CaNi2B2 (C2/c) by DFT-r2SCAN => e-ph coupling constant 0.181, average distance an electron travels between collisions at 300 K 11.38 nm
tetragonal Fe2Pd3Au (P4/mmm, tetragonal) by HSEsol => calculated energy gap 0.0 eV
NaSrAlH6 (F-43m), +3% shear strain between [001] and [110] by DFT-r2SCAN => calculated direct gap Eg,dir 3.179 eV
monoclinic InCl2I (C2/m, monoclinic) by DFT (LDA) (remark: without LO-TO splitting) => highest phonon wavenumber at q = 0 (without LO–TO splitting) 358 cm-1
tetragonal Ir2ZnGa (P4/mmm, tetragonal), using the Ir2ZnAl cell parameters by DFT-r2SCAN => resistivity–mean free path product in the basal plane 10.88 10⁻¹⁶ Ω m², product of resistivity and electron mean free path along the c direction 11.75 10⁻¹⁶ Ω m²
cubic boron monoarsenide, [110] axis strained uniaxially by -0.8% by PET-OMat-S (machine-learned potential) (remark: without LO-TO splitting) => highest phonon wavenumber at q = 0 (without LO–TO splitting) 693 cm-1; vs measured: unstrained BAs (zinc blende, F-43m): highest zone-centre phonon 698 cm⁻¹ (single crystal, 294 K, Raman spectroscopy)
cubic RuPdP (F-43m, cubic) by DFT-HSE06 => volume 14 Å^3/atom
Lu2BiSbO8 (C2) by DFT-PBEsol => longitudinal wave speed cL in a polycrystal 5.148 km/s, transverse sound velocity vt of the polycrystalline aggregate 2.722 km/s, elastic Debye temperature θD 392.7 K
Ir2ZnAl (P4/mmm) by DFT-PBEsol => ΔEf -0.6 eV per atom
tetragonal ZrNi6Al (P4/mmm, tetragonal), +1.5% (110) biaxial strain by DFT-r2SCAN => lowest q = 0 optical phonon frequency ν_opt (minus sign if imaginary) 135.3 cm-1
tetragonal Nb2Pt (I4/mcm, tetragonal) by DFT (LDA) => mean density of states in a window of roughly ±0.2 eV centred on EF 0.967 states/eV per atom
Sr2LaTaO6 (R-3) by DFT (LDA) => volume 15 Å^3/atom
Na3La2AcTe6 (C2/m) by DFT-HSE06 (remark: doubtful: it includes the strain energy of another functional's geometry) => NaAcTe2–NaLaTe2 mixing energy (R-3m endmembers as reference) 1.772 meV atom⁻¹
cubic Co3Ge (Pm-3m, cubic) by HSE12s => volume 13 Å^3/atom
CsBrI2 (R-3m) by PET-MAD-S 1.6 (machine-learned potential) => lowest q = 0 optical phonon frequency ν_opt (minus sign if imaginary) 40.34 cm-1
TiIr7 (Fm-3m) by SevenNet-l3i5 (machine-learned potential) => lowest q = 0 optical phonon frequency ν_opt (minus sign if imaginary) 71.52 cm-1
rhombohedral IrPd (R-3m, rhombohedral) by HISS => mean density of states in a window of roughly ±0.2 eV centred on EF 0.721 states/eV per atom, mean magnitude of the group velocity on the Fermi surface 7.162 10⁵ m/s
cubic ErPtBi (F-43m, cubic), +1% (001) biaxial strain by HSEsol => mean density of states in a window of roughly ±0.2 eV centred on EF 0.032 states/eV per atom, spin polarization near EF -7.12 %, largest single-site spin moment (m_max) 3.020 μB
AuGeSb (P213) by PET-OMAD-S (machine-learned potential) => lowest q = 0 optical phonon frequency ν_opt (minus sign if imaginary) 53.48 cm-1
rhombohedral Mg2Pb3 (R-3m, rhombohedral) by DFT-HSE06 => calculated energy gap 0.0 eV
tetragonal BaCu2Se2 (I4/mmm, tetragonal) by DFT-r2SCAN => lowest q = 0 optical phonon frequency ν_opt (minus sign if imaginary) 44.93 cm-1
rhombohedral Ag2ZrCl6 (R-3, rhombohedral) by PET-MAD-S 1.6 (machine-learned potential) => ΔEf -1.5 eV per atom
VZn2Al (P4/mmm), on the lattice of NbZn2Al by DFT-PBEsol => calculated energy gap 0.0 eV
wurtzite zinc monoselenide, -3% (10-10) biaxial strain by HISS => calculated direct gap Eg,dir 2.983 eV; vs measured: unstrained ZnSe (wurtzite, P63mc): band gap 2.8 eV (300 K, direct)